Q: What does PET-OMat-S (machine-learned potential) give for the ordered In0.75Ga0.25Te(100) surface in I-42m, no. 121 (16.4 Å thick film)?
A: The specific surface energy is 0.1 J/m2.

Task: estimate the PBEsol result for Co1 Fe2 Mn2 in C2/m, no. 12.
Answer: net spin moment 1.6 μB/atom

Q: What does PBE give for the Ge1 O4 Zr1(100) surface in Cmmm, no. 65 (13.1 Å thick film)?
A: The VBM depth below vacuum is 7.7 eV.

Task: estimate the PBE result for a neutral H interstitial in ZnSe in P6422 (24-atom cell).
Answer: maximum host-atom displacement 1.032 Å

Q: What does MACE-MPA-0 (machine-learned potential) give for ilmenite-type KSbO3?
A: The volume per atom is 16 Å³/atom.
When KSbO3 (R-3) is measured, the volume is 15.11 Å³/atom (diffraction).

Task: estimate the PBE result for CuPt-ordered In0.5Ga0.5P in R3m, no. 160.
Answer: computed min. direct gap 0.531 eV
In the lab, it shows a band gap of 1.8 eV (CuPt-ordered, 298 K, spontaneously ordered sample, approximate value).

Task: estimate the r2SCAN+D3(BJ)-ATM result for Ge1 N4 O2 Si2 Ti1 in P1, no. 1.
Answer: computed electronic band gap 3.2 eV

Task: estimate the r2SCAN result for the O4 Ti1 V1(010) surface in Cmmm, no. 65 (6.4 Å thick film).
Answer: net spin moment 0.2 μB/atom

Q: What does PBEsol give for a (0001) slab of Si2 Ta1 (~9 Å thick, outermost Si replaced by As)?
A: The density of states N(E) averaged over approximately EF ± 0.2 eV is 0.325 states/eV per atom.

Q: What does MACE-MPA-0 (machine-learned potential) give for Co1 Fe2 Ni1 in P4/mmm, no. 123?
A: The E_form is 0.0 eV/atom.

Q: What does PBE give for a (110)-oriented surface of TiO2 (anatase) (4.0 Å thick film)?
A: The VBM depth below vacuum is 6.0 eV.
In the lab, TiO2 (anatase, I41/amd) shows an ionisation energy of 7.3 eV (valence band maximum relative to vacuum).

Task: estimate the PBEsol result for the W(111) surface (4.6 Å thick film).
Answer: ⟨dNN⟩ 2.482 Å, distance between the top and bottom atomic planes of the slab 3.132 Å and minimum nearest-neighbour distance 2.425 Å

Task: estimate the PBE0 result for Al1 As3 Ga1 In1 in Imm2, no. 44.
Answer: computed largest eigenvalue gap in the neighborhood of the Fermi level 1.946 eV and computed electronic gap between occupied and empty levels 1.946 eV

Q: What does PBEsol give for the C2 Ge1 Mo1(11-20) surface in P3m1, no. 156 (4.8 Å thick film)?
A: The E_vac − EF is 4.7 eV.

Task: estimate the AM05 result for the neutral Ti vacancy (Vac_Ti) in Ge4 Ti1 V1 in F222, no. 22 (36-site supercell).
Answer: density of states N(E) averaged over approximately EF ± 0.4 eV 0.468 states/eV per atom

Q: What does PET-MAD-S 1.6 (machine-learned potential) give for ordered TiSi0.5Ge0.5 in C2/m, no. 12?
A: The lowest optical phonon frequency at Γ (imaginary shown as negative) is 63.50 1/cm.

Q: What does r2SCAN give for the wurtzite GaAs(10-10) surface (7.0 Å thick film)?
A: The VBM depth below vacuum is 5.2 eV.
As measured, GaAs (F-43m) has an ionisation energy of 5.5 eV (photoemission threshold).

Task: estimate the LDA result for the neutral Mo vacancy (VMo) (next to 6 S) in Mo1 S1 Se1 in P-6m2, no. 187 (24-site supercell).
Answer: cell spin magnetic moment 0.000 μB and largest local spin magnetic moment μ_spin 0.000 μB

Q: What does PBE+D3 give for a 2D sheet of P1 Sb1 Se6 Sr2 (remark: doubtful)?
A: The conduction band minimum below the vacuum level is 4.6 eV.

Q: What does PET-OMat-S+D3(BJ) (machine-learned potential) give for the zinc-blende ZnS(110) surface in F-43m, no. 216 (17.1 Å thick film)?
A: The specific surface energy is 0.7 J/m2.

Q: What does r2SCAN give for the ordered Hf0.5Zr0.5Si(100) surface in Pmn21, no. 31 (3.8 Å thick film) (remark: doubtful)?
A: The E_vac − EF is 4.0 eV.

Q: What does PET-MAD-S 1.6 (machine-learned potential) give for Rb2CdI2Cl2 in I4/mmm?
A: The Voigt–Reuss–Hill shear modulus is 7.57 GPa, the modulus of elasticity (Hill average) is 19.82 GPa, the C11 is 35.31 GPa, the C12 is 10.04 GPa, the C13 is 8.73 GPa and the C33 is 30.38 GPa.

Task: estimate the LDA result for Al1 Hf2 N6 Ti1 Zr2 in C2, no. 5.
Answer: density of states N(E) averaged over approximately EF ± 0.4 eV 0.270 states/eV per atom

Q: What does MACE-MPA-0 (machine-learned potential) give for Ce1 Cu2 Ge2 in I4/mmm, no. 139?
A: The volume per atom is 18 Å³/atom.

Task: estimate the WC result for the La1 Mn1 Ru1 Si2(100) surface in I-4m2, no. 119 (8.1 Å thick film).
Answer: net spin moment 0.5 μB/atom

Q: What does mBJ give for a neutral Li interstitial in Zr3TiO8 in I-42m (24-atom cell)?
A: The cell spin magnetic moment is 1 μB and the largest local spin magnetic moment μ_spin is 0.860 μB.

Q: What does PBEsol give for the epsilon-TaN(10-10) surface in P-62m, no. 189 (16.5 Å thick film)?
A: The specific surface energy is 3.0 J/m2.

Task: estimate the PBEsol result for the Ru2 Sc1 Ta1(110) surface in Fm-3m, no. 225 (6.7 Å thick film).
Answer: ⟨dNN⟩ 2.641 Å, distance between the top and bottom atomic planes of the slab 4.916 Å and minimum nearest-neighbour distance 2.592 Å

Q: What does PBE give for the neutral Sn vacancy (VSn) (next to 3 Ge and 1 Si) in ordered Sn0.3Ge0.3Si0.4 in Cm, no. 8 (30-site supercell, all Δμ = 0 relative to the elemental phases) (remark: doubtful: it includes the strain energy of another functional's geometry)?
A: The formation enthalpy is 1.0 eV.

Task: estimate the r2SCAN+rVV10 result for Sb substituting for Pb in Pb2HfTiO6 in P4mm (1 in 8) (remark: doubtful: the moment doesn't fit the electron count, so bands are partly filled on this k-mesh).
Answer: cell spin magnetic moment 0.704 μB and largest local spin magnetic moment μ_spin 0.157 μB

Q: What does LDA give for a 2D sheet of alpha-GeSe in Pnma, no. 62 (2L)?
A: The hole conductivity effective mass (directional harmonic mean) is 0.267 m_0.

Q: What does PBE give for Ge1 Si1 W1 in Cmcm, no. 63?
A: The volume per atom is 15 Å³/atom.